Calculated properties

MgSeO4 (I-4), +0.75% biaxial strain in the (001) plane by r2SCAN => volume per atom 19 Å^3/atom
Hg3ZnS2Te2 (Pmm2), +2.4% biaxial strain in the (001) plane by LDA => volume per atom 28 Å^3/atom
orthorhombic Al2 As1 Ga3 Sb4 (Imm2, no. 44) by PBEsol => volume per atom 28 Å^3/atom
monoclinic Cs2 Mo1 O2 S2 (C2/c, no. 15), -3.6% (001) biaxial strain by r2SCAN => volume per atom 28 Å^3/atom
cubic In1 O1 Y3 (Pm3̄m, no. 221) by TPSS => volume per atom 22 Å^3/atom
YRu2P2 (I4/mmm) by HSEsol => volume per atom 15 Å^3/atom
K2Li2PtO4 (C2/m), -0.5% uniaxial strain along [001] by r2SCAN => volume per atom 12 Å^3/atom
monoclinic Hg4 Se5 Te1 Zn2 (Cm, no. 8) by PBEsol => volume per atom 27 Å^3/atom
trigonal Cl6 Cs1 Ge1 Tl1 (P312, no. 149) by r2SCAN+SOC => volume per atom 35 Å^3/atom
triclinic C1 Hf1 Ta1 (P1̄, no. 2) by r2SCAN => volume per atom 15 Å^3/atom
tetragonal ordered Mg₀.₅Hg₀.₅Te (I4̄2d, no. 122), at 3 gigapascals by PBEsol => volume per atom 32 Å^3/atom
inverse Heusler Mn2RuSn (F-43m) by SCAN => volume per atom 15 Å^3/atom
trigonal ordered TiS₀.₂₅Te₁.₇₅ (P3m1, no. 156) by r2SCAN+rVV10 => volume per atom 27 Å^3/atom
tetragonal Pb1 Si6 Sn1 (P4̄2m, no. 111) by PBEsol => volume per atom 24 Å^3/atom
tetragonal Hf1 In4 V2 (I4/mmm, no. 139) by PBEsol => volume per atom 19 Å^3/atom
scheelite LuVO₄ by r2SCAN => volume per atom 11 Å^3/atom; vs lab value: LuVO4 (I41/amd): volume 12.80 Å³/atom (298 K, diffraction)